Computed values

Crystal & Symmetry & Case & Theory & Mean atomic volume [Å³/atom] & measured \\
\hline
Fe$_2$AgGa$_3$ & P4/mmm, tetragonal & FM state & DFT-PBEsol & 13.1 & - \\
Ni$_5$Cu$_3$In$_4$ & P3m1, trigonal & at 16 GPa & DFT (r2SCAN) & 12.7 & - \\
CaAlF$_5$ & Immm, orthorhombic & - & DFT (r2SCAN) & 13.4 & CaAlF5 (C2/c): volume 13.09 Å³/atom (diffraction) \\
Fe$_5$B$_2$Pb & I4/mcm, tetragonal & - & SevenNet-l3i5 (machine-learned potential) & 12.6 & - \\
YCuS2 & C2/m & - & DFT (r2SCAN) & 20.5 & YCuS2 (Pnma): volume 21.06 Å³/atom (diffraction) \\
Ag$_2$CdSiS$_2$Se$_2$ & C2, monoclinic & -0.8% [010] uniaxial strain & PET-OMat-S (machine-learned potential) & 24.5 & - \\
FeNi$_2$Au & R$\bar{3}$m, rhombohedral & - & DFT-PBEsol & 12.6 & - \\
Pt$_3$Cu$_2$ & R$\bar{3}$m, rhombohedral & at 20 GPa & PET-OMAD-S (machine-learned potential) & 12.7 & - \\
Nb$_2$Cu & P6$_3$/mmc, hexagonal & at 10 GPa & mBEEF & 14.9 & - \\
BaNiCl$_6$ & R$\bar{3}$m, rhombohedral & at 1 GPa & DFT (r2SCAN) & 23.5 & - \\
Li$_2$HgGeS$_3$Se & P1, triclinic & P1 configuration, 50% heteroatomic pairs & SevenNet-0 (machine-learned potential) & 23.0 & - \\
MnCoNi$_2$ & Pmmm, orthorhombic & +1.5% biaxial strain parallel to (001) & MACE-MPA-0 (machine-learned potential) & 11.7 & - \\